First-principles data

Crystal & Symmetry & Functional & Remark & Formation energy per atom [eV per atom] & measured \\
\hline
LaTi$_{2}$Si$_{2}$N & I4/mmm & HSE06 & - & -0.63 & - \\
SiSe$_{2}$ & I-42d & r²SCAN & - & -0.51 & SiSe2 (Ibam): formation enthalpy = -180 kJ/mol (298 K, thermochemical tables) \\
HgGe2Sn2Te5 & Imm2 & r²SCAN+SOC & doubtful: it includes the strain energy of another functional's geometry & -0.10 & - \\
ordered Mg$_{0.25}$Cd$_{0.5}$Zn$_{0.25}$Se & R3m & GGA-PBEsol & - & -0.74 & - \\
Zr$_{3}$IrRhNiAl$_{3}$ & P-6 & TPSS & - & -0.81 & - \\
TiTa$_{2}$Si$_{2}$C$_{5}$ & P3m1 & AM05 & - & -0.03 & - \\
BaRh$_{2}$Si & R-3m & HSE06 & - & -0.74 & - \\
La$_{4}$Pd$_{3}$PtBi$_{4}$ & P-43m & HSE06 & - & -1.24 & - \\